CaLaRu4Ge4 (space group P4/mmm) by PET-OMat-S (machine-learned potential) => bulk elastic modulus 107 GPa
MgZnMo2N4 (space group P-3m1) by PET-OMat-S (machine-learned potential) => bulk elastic modulus 247 GPa
Ag₂Te (disilver telluride) (space group Cmcm) by r²SCAN (remark: doubtful) => bulk elastic modulus 29 GPa; vs lab value: Ag2Te (monoclinic beta-Ag2Te, P21/c): bulk modulus 66.48 GPa (powder, 300 K, high-pressure XRD)
Ta₂Co₂SiGe (space group Pm) by MACE-MPA-0 (machine-learned potential) => bulk elastic modulus 131 GPa
Se2O (space group C2) by rev-vdW-DF2 => bulk elastic modulus 29 GPa
Ru₅Pt₄Mn (space group P4/mmm) by GGA-PBEsol (remark: not the ground state; doubtful) => bulk elastic modulus 319 GPa
CaZnOTe (space group P6₃mc) by GGA-PBEsol => bulk elastic modulus 55 GPa
TaMoN (space group P4/nmm) by r²SCAN => bulk elastic modulus 322 GPa
Cd3HgSSe3 (space group Pm) by Stillinger-Weber (force field) => bulk elastic modulus 55 GPa
Cr3W6Mo2 (space group C2/m) by GGA-PBEsol => bulk elastic modulus 296 GPa
W₂GaC (space group P6₃/mmc) by SevenNet-0 (machine-learned potential) => bulk elastic modulus 194 GPa
Hf₇AlN₂ (space group Fm-3m), cell parameters taken from Ti₇AlN₂ by PET-MAD-S 1.6 (machine-learned potential) => bulk elastic modulus 338 GPa
K₂TeI₆ (potassium hexaiodotellurate(IV)) (space group R-3) by PET-MAD-S 1.6+D3(BJ) (machine-learned potential) => bulk elastic modulus 12 GPa
CoAl₆ (space group R-3m) by PET-OMat-S (machine-learned potential) => bulk elastic modulus 91 GPa
In₂Ga₃Al₂N₇ (space group R3m) by PET-OMat-S (machine-learned potential) => bulk elastic modulus 153 GPa
L12 TaCo3 (space group Pm-3m) by EAM (force field) => bulk elastic modulus 225 GPa
Pt₂NiPdTe₈ (space group P-1) by rVV10 => bulk elastic modulus 54 GPa
Y₂MnIr₄As₃ (space group P-4m2) by SevenNet-l3i5 (machine-learned potential) (remark: not the ground state; doubtful: it relaxed to a cell whose proportions differ from the given one's by over 8%) => bulk elastic modulus 145 GPa
Ga7As3Sb4 (space group R3) by PET-MAD-S 1.6 (machine-learned potential) => bulk elastic modulus 55 GPa
Al₈P₅Bi₃ (space group Amm2) by PET-OMat-S (machine-learned potential) => bulk elastic modulus 60 GPa
KNaCu₂C₄ (space group P4/mmm) by SevenNet-0 (machine-learned potential) => bulk elastic modulus 39 GPa
WCo8 (space group I4/mmm) by MACE-MPA-0 (machine-learned potential) => bulk elastic modulus 219 GPa
BBr₃ (boron bromide) (space group P6₃/m), pressure: 8 GPa by PET-OMat-S+D3(BJ) (machine-learned potential) => bulk elastic modulus 48 GPa
TlIrS₂ (space group P6₃/mmc) by LDA => bulk elastic modulus 82 GPa